Computed values

We ran DFT-HSE06 on GaIn<sub>5</sub>P<sub>2</sub>As<sub>4</sub> in P4mm, No. 99 (external pressure of 3 GPa) and found that its DOS near E<sub>F</sub> (about ±0.4 eV) is 0.374 states/eV per atom.
We ran DFT-PBEsol on the Mn-Co compound MnCo in Pm-3m, No. 221 (uniaxial strain ε = +3% along [001]) and found that its mass per unit volume is 8.449 g cm⁻³, its average nearest-neighbor distance ⟨d<sub>NN</sub>⟩ is 2.441 Å, its min. Co–1NN distance is 2.441 Å, its longest Co–neighbour distance in the first coordination sphere is 2.441 Å and its avg. transverse strain ε<sub>T</sub> is -0.978 %.
When lead cadmium tin selenide (Pb<sub>2</sub>Cd<sub>2</sub>SnSe<sub>5</sub>) in P-1, No. 2 is calculated with DFT-r2SCAN, the longest Sn–neighbour distance in the first coordination sphere is 3.113 Å.
We ran DFT-r2SCAN on NaBrF6 in R-3m and found that its atomic volume is 15.1 Å^3/atom.
When barium nickel oxide (Ba<sub>3</sub>Ni<sub>2</sub>O<sub>5</sub>) in Immm, No. 71 is calculated with DFT-r2SCAN, the atomic volume is 15.8 Å^3/atom.
When TiZrGe<sub>2</sub>O<sub>8</sub> in I-4, No. 82 (ε<sub>biax</sub> = -1.2% in the (001) plane) is calculated with DFT-PBEsol (remark: doubtful), the conduction-band effective mass is 5.99 m_0.
When BiGaO3 in P4mm is calculated with DD-RSH-CAM, the calculated smallest direct gap is 4.383 eV.
We ran r2SCAN+rVV10 on molybdenum vanadium platinum sulfide (MoVPt<sub>2</sub>S<sub>8</sub>) in P2, No. 3 (lattice fixed to that of MoVPt<sub>2</sub>Se<sub>8</sub>) and found that its total magnetic moment per atom is 0.08 μB per atom.
We ran DFT-HSE06 on yttrium cobalt ruthenium germanide (YCoRuGe<sub>2</sub>) in I-4m2, No. 119 (remark: doubtful: it includes the strain energy of another functional's geometry) and found that its formation energy is -0.64 eV/atom.
When Ga<sub>2</sub>BaB<sub>2</sub>O<sub>7</sub> in R32, No. 155 is calculated with WC, the atomic volume is 16.0 Å^3/atom. Experimentally, Ga2BaB2O7 (Cmcm) has a volume of 12.36 Å³/atom (diffraction).
When HgIrBa$_{2}$N in P4/mmm is calculated with r2SCAN+SOC, the DOS near E<sub>F</sub> (about ±0.2 eV) is 0.475 states/eV per atom.
We ran SevenNet-l3i5 (machine-learned potential) on manganese oxide (Mn<sub>2</sub>O<sub>3</sub>) in R-3, No. 148 (ε<sub>biax</sub> = -1% in the (0001) plane) (remark: doubtful) and found that its atomic volume is 10.4 Å^3/atom. Experiment gives unstrained Mn2O3 (R-3) a volume of 9.87 Å³/atom (diffraction).
When calcium hafnium platinum oxide (Ca<sub>4</sub>HfPtO<sub>8</sub>) in P2/m, No. 10 is calculated with DFT-r2SCAN, the a-axis lattice constant is 5.728 Å, the b lattice parameter is 3.247 Å, the cell parameter along the c axis is 9.693 Å, the mass per unit volume is 6.098 g cm⁻³, the average nearest-neighbor distance ⟨d<sub>NN</sub>⟩ is 2.142 Å and the angle β between the conventional lattice vectors a and c is 90.65 °.
When the Ru-Co compound RuCo<sub>3</sub> in P-6m2, No. 187 is calculated with r2SCAN+SOC, the total magnetic moment per atom is 1.23 μB per atom.
When lithium lanthanum iron oxide (LiLa<sub>2</sub>FeO<sub>6</sub>) in R-3, No. 148 is calculated with DFT-HSE06 (remark: not the ground state), the total magnetic moment per atom is 0.30 μB per atom.
When C<sub>14</sub>H<sub>14</sub>Cl<sub>2</sub>HgN<sub>2</sub>O in P-1, No. 2 is calculated with r2SCAN+D4 (remark: doubtful), the directionally averaged hole effective mass (harmonic mean) is 2.842 m_0.